With MACE-MPA-0 (machine-learned potential), we obtain for Mg3TiAg4 [P4/mmm] a formation energy of -0.13 eV per atom.
Calculations on LaAg₂Al₃ [P6/mmm, hexagonal] with r²SCAN+rVV10 yield a formation energy of -0.41 eV per atom.
Calculations on Rh2O3(II)-type diindium trioxide ((010) in-plane biaxial strain of -1.5%) with PBEsol (remark: without LO-TO splitting) yield a highest zone-center phonon frequency of 614 cm⁻¹. Measurements on unstrained In2O3 (cubic bixbyite, Ia-3) find a highest zone-centre phonon of 628 cm⁻¹ (powder, 300 K, Raman scattering).
With HSE06, we obtain for RuGe [P6/mmm, hexagonal] a density of states within about 0.2 eV of the Fermi level of 0.743 states/eV per atom.
With vdW-DF3-opt1, we obtain for WRu2Ge [P4/mmm] a density of states within about 0.2 eV of the Fermi level of 0.690 states/eV per atom and a mean Fermi velocity of 4.834 10⁵ m/s.
Calculations on Cr₂NiPtN [P4/mmm, tetragonal] with PBEsol yield a density of states within about 0.4 eV of the Fermi level of 1.101 states/eV per atom, a spin polarisation near the Fermi level of 23.91 %, a highest zone-centre vibration of the computed cell of 719.6 cm⁻¹ and a largest spin moment on one atom of 1.180 μB.
With PET-OMat-S (machine-learned potential), we obtain for Ag₃Ga [Pm3̄m, cubic] ((111) in-plane biaxial strain of +1.6%) an energy relative to the unstrained cell of 3.386 meV/atom and a mean in-plane stress, positive in tension of 1.734 GPa.
Calculations on Pb₃SnO₆ [R3̄, rhombohedral] with MACE-MPA-0 (machine-learned potential) yield a lowest optical phonon at the zone centre (negative if imaginary) of 57.90 cm⁻¹.
With TASK, we obtain for AgBiOSe [P4/nmm] a calculated band gap of 1.23 eV. Measurements on it find a band gap of 0.95 eV (powder, diffuse reflectance).
With r²SCAN, we obtain for Mg₂PbSnS₄ [P2/m, monoclinic] a hole mass (harmonic mean over directions) of 0.342 m_e.
With PBEsol, we obtain for Zn2TiGeO6 [R3] a calculated band gap of 2.60 eV.
Calculations on InGa₂P₂As [I4̄m2, tetragonal] with GFN1-xTB (tight binding) yield an elastic constant C44 of 42.36 GPa, a Poisson's ratio (Hill average) of 0.296, a Vickers hardness (empirical estimate) of 4.965 GPa, a longitudinal speed of sound in a polycrystal of 4.979 km/s, a transverse speed of sound in a polycrystal of 2.680 km/s and an elastic Debye temperature of 310.4 K.